Simulation summary

RuMn2C6As6 in P-31m, no. 162; N12; formation energy: 1.4 eV per atom
Sn2Cu2As3Sb in C2, no. 5; DFT (LDA) (remark: doubtful: it includes the strain energy of another functional's geometry); formation energy: 0.0 eV per atom
Mo2Al in P-3m1; DFT (LDA); density of states within about 0.4 eV of the Fermi level: 0.519 states/eV per atom
HgZrSe2 in R3m, no. 160; DFT-r2SCAN; volume: 29 Å³ per atom
HfTaB2 in Amm2; DFT-r2SCAN; density of states within about 0.2 eV of the Fermi level: 0.290 states/eV per atom; mean Fermi velocity: 6.124 10⁵ m/s; Drude plasma energy (mean over directions): 5.078 eV; resistivity times mean free path, ρλ (mean over directions): 12.48 10⁻¹⁶ Ω m²
SnLu2Se in R-3m, no. 166, with the lattice vectors of La2SnSe; DFT-HSE06; density of states within about 0.2 eV of the Fermi level: 0.116 states/eV per atom
SnMg2SiO6 in R3, no. 146; PET-OMAD-S (machine-learned potential); bulk modulus: 164 GPa
RbN3 in P4/mmm, no. 123; HSE06+BSE; binding energy of the lowest direct exciton: 2.910 eV
HgCd5S4Se2 in P-3m1, no. 164; AM05 (remark: doubtful); density of states within about 0.4 eV of the Fermi level: 0.276 states/eV per atom
FeSi in P6/mmm; DFT-r2SCAN; volume: 13 Å³ per atom
Pd2Ti2GeSi in R3m, no. 160, biaxial ε_∥ = -1.2%, (0001) plane; DFT-r2SCAN; lattice constant a: 4.107 Å; lattice constant c: 41.13 Å; density: 6.788 g/cm³; mean distance to the nearest neighbour: 2.524 Å; shortest distance from Pd to its first shell of neighbours: 2.512 Å; longest distance from Pd to its first shell of neighbours: 2.598 Å
Rb2Mg2PBi in P4mm, no. 99; DFT-HSE06; calculated smallest direct gap: 1.268 eV
zircon-type VLuO4 in I41/amd, no. 141, biaxial ε_∥ = +0.8%, (001) plane; DFT-HSE06 (remark: without LO-TO splitting); highest zone-center phonon: 937 cm⁻¹; vs experiment: unstrained VLuO4 (I41/amd): highest zone-centre phonon 901 cm⁻¹ (Raman)
La2AsSb in P4/mmm, no. 123; PET-OMat-S (machine-learned potential); elastic constant C44: 19.22 GPa; Poisson's ratio (Hill average): 0.265; longitudinal speed of sound in a polycrystal: 3.969 km/s; transverse speed of sound in a polycrystal: 2.243 km/s; elastic Debye temperature: 232.8 K
CaPtPb2O6 in Cmmm; MS-B86bl (remark: doubtful: the average over energy may be far from the value at the Fermi level itself, and can even change the other way); density of states within about 0.2 eV of the Fermi level: 0.333 states/eV per atom
HfSnO4 in Cmmm, +0.5% biaxial strain in the (001) plane; DFT-HSE06; calculated band gap: 4.1 eV
ScTlTe2 in R3m, no. 160; DFT (LDA); bulk modulus: 43 GPa
CuZr2As4 in P-4m2, no. 115; HISS; elastic constant C33: 139.7 GPa; elastic constant C44: 69.54 GPa; Poisson's ratio (Hill average): 0.255; longitudinal speed of sound in a polycrystal: 5.397 km/s; transverse speed of sound in a polycrystal: 3.095 km/s; elastic Debye temperature: 388.1 K
InK4IBr4 in I4/m, no. 87; DFT-r2SCAN; density: 3.153 g/cm³; mean distance to the nearest neighbour: 3.278 Å; lattice constant a: 10.62 Å; lattice constant c: 6.708 Å; mean distance from Br to its 6 nearest neighbours: 3.336 Å; mean distance from I to its 6 nearest neighbours: 3.443 Å
ZnAg2GeS3Se in Cm, no. 8; PET-OMat-S+D3(BJ) (machine-learned potential) (remark: without LO-TO splitting); highest zone-center phonon: 362 cm⁻¹
CaBi2HfO6 in R3, at 6 GPa; DFT-PBEsol; static dielectric constant: 33
VY2AsO8 in I-4m2, no. 119; mBEEF; electron effective mass: 2.33 electron masses
RbVI3 in P63/mmc, on the lattice of CsVI3; B3LYP; calculated band gap: 3.6 eV
In3Sc4N7 in R3m, no. 160; DFT-r2SCAN; lattice constant a: 3.240 Å; lattice constant c: 55.00 Å; density: 6.199 g/cm³; mean distance to the nearest neighbour: 2.272 Å
AuGaO2 in P63/mmc; HSE12s; calculated band gap: 1.3 eV
GaHg2AuS4 in I-42m, no. 121; DFT-HSE06; calculated smallest direct gap: 0.564 eV; hole mass (harmonic mean over directions): 0.237 m_e
Ga2STe2 in I41md, no. 109; DFT-PBEsol; lowest optical phonon at the zone centre (negative if imaginary): 34.13 cm⁻¹
Ag3Au5 in Amm2; DFT-r2SCAN; formation energy: -0.1 eV per atom
Na2InLaIBr5 in P1; DFT-PBEsol; static dielectric constant: 10
Pb2SeTe in C2/m, no. 12; DFT-r2SCAN; volume: 32 Å³ per atom
Al3SnGd in I4mm, no. 107; DFT-HSE06; magnetic moment: 1.5 μB per atom
Nb2InScS8 in P2, no. 3; DFT-HSE06; volume: 21 Å³ per atom